First-principles data

- cubic ScPb₂TaO₆ [Fm-3m, #225]: TPSS mean atomic volume 13.6 A^3/atom
- Cu₂ZnGa₂S₅ [Cm, #8]: SevenNet-l3i5 (machine-learned potential) mean atomic volume 19.3 A^3/atom
- Y₄Au₄SiGe₃ [Cm, #8], +1.2% equibiaxial strain in (010): MACE-MPA-0 (machine-learned potential) mean atomic volume 21.3 A^3/atom
- C₆H₈N₂O₂ [P2₁/c, #14], +1.2% equibiaxial strain in (001): r²SCAN+D4 mean atomic volume 8.6 A^3/atom; vs measured: unstrained C6H8N2O2 (P21/c): volume 8.64 Å³/atom (173 K, diffraction)